Simulation summary

formula, symmetry, system, theory, cell volume per atom [Å^3/atom], measured
Ge2BiInTe5, "R3m, rhombohedral", -, rev-vdW-DF2, 31, -
SnSi2O6, "C222, orthorhombic", -, PBEsol, 16, -
potassium magnesium hydride (KMgH3), "Pm-3m, cubic", -, PBE, 13, volume 13.04 Å³/atom (diffraction)
ordered AlP0.75As0.25, "Cm, monoclinic", -, GFN1-xTB (tight binding), 21, -
lithium molybdenum oxide (LiMo3O4), "Cmmm, orthorhombic", P = 20 GPa, PBE, 9, -
ordered W0.5Mo0.5Se3, "P4/mmm, tetragonal", -, LDA, 29, -
ordered Ge0.25Si0.75O2, "C2, monoclinic", under uniaxial strain of -2.4% in the [010] direction, SevenNet-l3i5+D3(BJ) (machine-learned potential), 14, -
Cu3Au3Sn2, R-3m, -, PBE, 17, -
hexagonal TaSi2, -, under biaxial strain of -2.25% in the (11-20) plane, PBEsol, 14, unstrained TaSi2 (P6422): volume 14.47 Å³/atom (diffraction)
Y-Co-Ga compound Y2CoGa8, "P4/mmm, tetragonal", under uniaxial strain of -2% in the [001] direction, PBE, 18, -
In2Ga3AlAs6, Cm, -, PBEsol, 24, -
potassium zinc lanthanum hydride (KZnLaH6), "P3m1, trigonal", -, MACE-MPA-0 (machine-learned potential), 11, -